Calculations on Pb2TeO5 in C2/m with PBEsol yield a volume of 17 Å^3/atom. Experimentally, Pb2TeO5 (Cc) has a volume of 14.62 Å³/atom (diffraction). Calculations on LiAlS2 in P3m1 (+3% biaxial strain in the (0001) plane) with HSE06 yield a calculated bandgap energy of 2.4 eV.